Simulation summary

Compound	Space group	measured	Theory	Volume [Å³ per atom]
Al1 Zr2	Amm2	-	HSE06	21.1
purple plague (AuAl2)	Fm-3m	volume = 18.00 Å³/atom (diffraction)	HSE06	18.2